{"compound": "Ge5Si9", "space_group": "Imm2", "method": "PBEsol", "ΔHf [eV/atom]": 0.01}
{"compound": "TaSiC2", "space_group": "R3m", "method": "PBE", "ΔHf [eV/atom]": 0.06}
{"compound": "tetragonal Pb4As2O", "space_group": "No. 139", "method": "MACE-MPA-0 (machine-learned potential)", "ΔHf [eV/atom]": -0.21}
{"compound": "orthorhombic CdGeAs2 (cadmium germanium diarsenide)", "space_group": "No. 38", "method": "PBE", "ΔHf [eV/atom]": -0.01, "measured": "CdGeAs2 (I-42d): formation enthalpy = -64.8 kJ/mol"}
{"compound": "orthorhombic BaPbRu2O6", "space_group": "No. 44", "method": "PBE", "ΔHf [eV/atom]": -1.35}
{"compound": "hexagonal InB2N3", "space_group": "No. 187", "method": "PET-MAD-S 1.6 (machine-learned potential)", "remark": "doubtful: it includes the strain energy of another functional's geometry", "ΔHf [eV/atom]": 0.99}
{"compound": "tetragonal MgCdS2", "space_group": "No. 123", "method": "LDA", "ΔHf [eV/atom]": -1.15}
{"compound": "rhombohedral Ga3ScO6", "space_group": "No. 146", "method": "revPBE", "ΔHf [eV/atom]": -2.07}
{"compound": "trigonal Hg2AsI", "space_group": "No. 156", "method": "PW91", "ΔHf [eV/atom]": -0.12}
{"compound": "InGa3O6", "space_group": "Cm", "method": "PBE", "ΔHf [eV/atom]": -1.68}
{"compound": "tetragonal LuRbTe2", "space_group": "No. 140", "method": "vdW-DF-C09", "remark": "doubtful: it includes the strain energy of another functional's geometry", "ΔHf [eV/atom]": -1.21}
{"compound": "rhombohedral TaVS2", "space_group": "No. 166", "method": "SevenNet-l3i5 (machine-learned potential)", "remark": "doubtful: it relaxed to a cell whose proportions differ from the given one's by over 8%", "ΔHf [eV/atom]": -0.56}
{"compound": "hexagonal TiMo3Se8", "space_group": "No. 187", "method": "rev-vdW-DF2", "ΔHf [eV/atom]": -0.76}
{"compound": "monoclinic Cu2SnS3 (dicopper tin trisulfide)", "space_group": "No. 8", "system": "Cm-ordered", "method": "PBEsol", "remark": "doubtful: it includes the strain energy of another functional's geometry", "ΔHf [eV/atom]": -0.31, "measured": "Cu2SnS3 (Cc): formation enthalpy = -263.8 kJ/mol (powder, measured enthalpy of 2CuS + SnS reaction)"}
{"compound": "tetragonal TaPbGe2", "space_group": "No. 115", "method": "PW91", "remark": "doubtful: it includes the strain energy of another functional's geometry", "ΔHf [eV/atom]": 0.66}
{"compound": "PNbS4", "space_group": "I-4", "method": "MACE-MPA-0 (machine-learned potential)", "ΔHf [eV/atom]": -0.33}
{"compound": "monoclinic TaPtS4", "space_group": "No. 10", "method": "r2SCAN", "remark": "doubtful: it includes the strain energy of another functional's geometry", "ΔHf [eV/atom]": -0.71}
{"compound": "InGaAlN3", "space_group": "P3m1", "method": "PET-OMat-S (machine-learned potential)", "ΔHf [eV/atom]": -0.55}
{"compound": "tetragonal K2CaNiF6", "space_group": "No. 123", "method": "PBE+U", "ΔHf [eV/atom]": -3.18}
{"compound": "AlN", "space_group": "F-43m", "method": "PBEsol", "ΔHf [eV/atom]": -1.43, "measured": "AlN (P63mc): formation enthalpy = -76.47 kcal/mol, or -1.658 eV/atom (single crystal, 298.15 K, direct nitridation calorimetry)"}
{"compound": "tetragonal PbAs2Sb2O9", "space_group": "No. 139", "method": "MACE-MPA-0 (machine-learned potential)", "ΔHf [eV/atom]": -1.24}
{"compound": "tetragonal indium(II) telluride", "method": "SCAN", "remark": "doubtful: it includes the strain energy of another functional's geometry", "ΔHf [eV/atom]": -0.32, "measured": "formation enthalpy = -17.2 kcal/mol (298 K)"}
{"compound": "double perovskite MgGd2TiO6", "method": "PBE+U", "ΔHf [eV/atom]": -3.65}
{"compound": "monoclinic Ru2CoNiSi8", "space_group": "No. 12", "method": "MACE-MPA-0 (machine-learned potential)", "ΔHf [eV/atom]": -0.38}